How well do first-principles methods describe SrI2 (Pnma)?

Volume: calculated: PBE+D4 42 Å³/atom; MACE-MPA-0 (machine-learned potential) 44.99 Å³/atom; PBE 44.91 Å³/atom; r²SCAN 43.9 Å³/atom; rev-vdW-DF2 42.12 Å³/atom; vdW-DF3-opt2 41.6 Å³/atom; PET-OMAD-S (machine-learned potential) 41.35 Å³/atom; PET-MAD-S 1.6+D3(BJ) (machine-learned potential) 42.06 Å³/atom; HSE06+D3 40.33 Å³/atom; PET-MAD-S 1.6 (machine-learned potential) 43.35 Å³/atom; r²SCAN+rVV10 42.31 Å³/atom | measured: 42.38 Å³/atom (diffraction)